rhombohedral RhNaSSe [R3m, No. 160] by PBEsol -> volume per atom 19 Å3/atom
La2O2Se [P-3m1], at 1 GPa by HSE06 -> volume per atom 20 Å3/atom; vs measured: La2O2Se (P-3m1) at ambient pressure: volume 20.44 Å³/atom (diffraction)